Computed values

Q: What does Stillinger-Weber (force field) give for Cd₇HgSeTe₇ (space group R3m, rhombohedral)?
A: The average volume per atom is 33.1 Å3/atom.

Task: estimate the r2SCAN result for spinel ZnTi₂O₄ ((111) in-plane biaxial strain of +2%).
Answer: average volume per atom 11.0 Å3/atom

Q: What does SG4 give for TiCu6Al5 (space group Cmmm)?
A: The average volume per atom is 13.2 Å3/atom.

Task: estimate the HSE06+D3 result for arsenic trichloride (space group R3̄, rhombohedral) (at p = 3 GPa).
Answer: average volume per atom 25.1 Å3/atom

Task: estimate the PBEsol result for lanthanum oxide (space group Pnma, orthorhombic) ((100) in-plane biaxial strain of +1%).
Answer: average volume per atom 15.6 Å3/atom
When unstrained La2O3 (Ia-3) is measured, the volume is 18.62 Å³/atom (diffraction).

Q: What does GAM give for CuPS₃ (space group P4₂/mnm, tetragonal) (at p = 2 GPa)?
A: The average volume per atom is 21.0 Å3/atom.

Task: estimate the PBEsol result for In₂Al₆Sb₅As₃ (space group P3m1, trigonal) ((0001) in-plane biaxial strain of -1.5%).
Answer: average volume per atom 27.5 Å3/atom

Q: What does LDA give for SrRhIrGe₂ (space group I4̄m2, tetragonal)?
A: The average volume per atom is 18.1 Å3/atom.

Q: What does HSE06+D3 give for C₁₁H₇N (space group P2₁, monoclinic)?
A: The average volume per atom is 10.3 Å3/atom.
Experiment gives it a volume of 10.20 Å³/atom (100 K, diffraction).

Task: estimate the LDA result for CoPt₇ (space group Fm3̄m, cubic) ((001) in-plane biaxial strain of +1%).
Answer: average volume per atom 14.4 Å3/atom

Q: What does PBEsol give for IrPtGe₂Si₂ (space group R3̄m, rhombohedral) ((0001) in-plane biaxial strain of +2.4%)?
A: The average volume per atom is 16.8 Å3/atom.

Q: What does SevenNet-l3i5 (machine-learned potential) give for AlHf₂NbO₈ (space group I4̄m2, tetragonal)?
A: The average volume per atom is 12.3 Å3/atom.

Q: What does PBEsol give for Si₂GeSn (space group P2/m, monoclinic)?
A: The average volume per atom is 24.0 Å3/atom.

Q: What does r2SCAN give for CrFe₃Te₄ (space group P4̄3m, cubic) (remark: doubtful)?
A: The average volume per atom is 25.6 Å3/atom.

Task: estimate the r2SCAN result for Nb₂Au₄Cd₃ (space group P3̄m1, trigonal).
Answer: average volume per atom 18.5 Å3/atom

Q: What does HSE06 give for WPO₅ (space group C2/c, monoclinic)?
A: The average volume per atom is 12.9 Å3/atom.
Measurements on WPO5 (Pna21) find a volume of 13.67 Å³/atom (diffraction).

Task: estimate the SevenNet-l3i5 (machine-learned potential) result for Pd₃Ni₃GeSi₅ (space group P4mm, tetragonal) (ε_[110] = -3.6%, uniaxial) (remark: doubtful: it relaxed to a cell whose proportions differ from the given one's by over 8%).
Answer: average volume per atom 13.0 Å3/atom

Task: estimate the PBEsol result for LaNi2SiN (space group Cmcm).
Answer: average volume per atom 13.7 Å3/atom

Q: What does rev-vdW-DF2 give for N3Cl (space group Cmc21) (at 4 GPa)?
A: The average volume per atom is 13.7 Å3/atom.

Task: estimate the HSE06+D3 result for Al₆Se₅S (space group P3m1, trigonal) (at p = 1 GPa).
Answer: average volume per atom 23.7 Å3/atom

Task: estimate the PET-OMat-S (machine-learned potential) result for chalcopyrite copper gallium sulfide (space group I4̄2d, tetragonal).
Answer: average volume per atom 19.1 Å3/atom
Experimentally, it has a volume of 18.72 Å³/atom (diffraction).

Q: What does r2SCAN+D3(BJ) give for C₁₁H₁₃ClN₂O (space group P1̄, triclinic) (ε_[100] = +0.5%, uniaxial)?
A: The average volume per atom is 9.4 Å3/atom.
In experiments on unstrained C11H13ClN2O (P-1), the volume is 9.93 Å³/atom (296 K, diffraction).

Q: What does r2SCAN give for TiCuB (space group P3̄m1, trigonal) ((0001) in-plane biaxial strain of +1.5%)?
A: The average volume per atom is 11.8 Å3/atom.

Task: estimate the r2SCAN result for gallium niobate (space group P1, triclinic) (ordering with P1 symmetry, 62% of pairs unlike).
Answer: average volume per atom 12.5 Å3/atom
In experiments on GaNbO4 (C2), the volume is 12.59 Å³/atom (diffraction).